ScTaO4 in P-4m2, at 1.5 GPa by r²SCAN → cell volume per atom 10.5 Å³ per atom
rhombohedral Sc2In3Al2N7 in R3m, +1% uniaxial deformation along [0001] by PET-OMat-S (machine-learned potential) → cell volume per atom 11.4 Å³ per atom
NiCr2O4 in Fd-3m, +3% biaxial strain in the (001) plane by MACE-MPA-0 (machine-learned potential) → cell volume per atom 11.0 Å³ per atom; vs expt.: unstrained NiCr2O4 (Fd-3m): volume 10.24 Å³/atom (302 K, diffraction)
rhombohedral Mg5STe4 in R3m by GGA-PBEsol → cell volume per atom 31.6 Å³ per atom
tetragonal ZnO (zinc(II) oxide) in P4_2/mnm by PBEsol+D3 → cell volume per atom 12.1 Å³ per atom; vs expt.: ZnO (P63mc): volume 11.90 Å³/atom (298 K, diffraction)
rhombohedral CdHgSe2 in R3m by r²SCAN+rVV10 → cell volume per atom 28.9 Å³ per atom
orthorhombic perovskite rubidium niobate by PET-MAD-S 1.6 (machine-learned potential) → cell volume per atom 13.9 Å³ per atom; vs expt.: volume 13.63 Å³/atom (300 K, diffraction)
PtNiAl2 in Pmn21, +0.5% biaxial strain in the (100) plane by GGA-PBE → cell volume per atom 14.1 Å³ per atom
tetragonal BaMn2Sb2 in I4/mmm by MACE-MPA-0 (machine-learned potential) (remark: not the ground state) → cell volume per atom 26.2 Å³ per atom
trigonal ScInN2 in P3m1, (0001) biaxial strain, ε = -2% by revPBE+D3(BJ)-ATM → cell volume per atom 14.6 Å³ per atom
monoclinic GeSi3O8 in C2, -1.6% uniaxial deformation along [010] by GGA-PBEsol → cell volume per atom 14.3 Å³ per atom
HfTiSe2Te2 in P2/m by MACE-MPA-0 (machine-learned potential) → cell volume per atom 28.4 Å³ per atom